Calculated properties

Calculations on Bi2PbS4 (space group #166) with GW (G0W0 from r²SCAN) yield a computed lowest direct band-gap energy E_dir of 1.212 eV.
With MN12-SX, we obtain for Rb2TeBr2Cl2I2 (space group #12) (-4.5% uniaxial strain along [010], other dimensions held) a computed lowest direct band-gap energy E_dir of 2.622 eV and a hole eff. mass (directional harmonic avg.) of 1.165 m_0.
With HISS, we obtain for BNH2 (space group #96) (at 0.5 GPa) a computed lowest direct band-gap energy E_dir of 7.273 eV and a hole eff. mass (directional harmonic avg.) of 4.968 m_0.
Measurements on Al0.25Ga0.75N (alloy, P63mc) find a band gap of 3.95 eV (film, 106 nm, 300 K, spectroscopic ellipsometry). With TPSSh, we obtain for ordered Al0.25Ga0.75N (space group #38) a computed lowest direct band-gap energy E_dir of 3.060 eV.
With HSE06 hybrid DFT, we obtain for BiSc2LiO6 (space group #146) (-2.25% biaxial strain in the (0001) plane, other dimensions held) a computed lowest direct band-gap energy E_dir of 4.223 eV and a direction-averaged in-plane stress σ_ip (positive for tension) of -8.535 GPa.
Calculations on InCu2TlCl6 (space group #148) (-0.75% uniaxial strain along [11-20]) with WC yield a computed lowest direct band-gap energy E_dir of 1.354 eV.
With PBE0, we obtain for CdNa2SiSe4 (space group #121) a computed lowest direct band-gap energy E_dir of 3.271 eV.
Calculations on BiScPb2O6 (space group #225) with DD-RSH-CAM yield a computed lowest direct band-gap energy E_dir of 4.353 eV.